Compound & Symmetry & Case & experiment & Theory & Result \\
\hline
ringwoodite (magnesium orthosilicate) & - & substitutional selenium on the oxygen site, site fraction 1/16 & undoped Mg2SiO4 (forsterite, Pnma): band gap 8.7 eV (300 K, normal-incidence specular reflectance) & DD-RSH-CAM & computed widest gap in the density of states around E$_{F}$ 5.431 eV; computed gap between the highest occupied and lowest unoccupied levels 5.431 eV \\
half-Heusler TiPtGe & F-43m & Zr substituting for Pt, 1 in 8 & - & GGA-PBEsol & energy of substitution 5.72 eV \\
Al$_{4}$NiPtRu$_{2}$ & R$\bar{3}$m & (11$\bar{2}$0) slab, t$_{film}$ = 10.5 Å & - & HSE03 & work function Φ 4.91 eV \\
YTOS & I4/mmm & - & band gap 1.9 eV (Ruddlesden-Popper type layered perovskite, tetragonal, powder, UV-vis diffuse reflectance spectroscopy) & HISS & computed lowest direct band-gap energy E$_{dir}$ 2.492 eV \\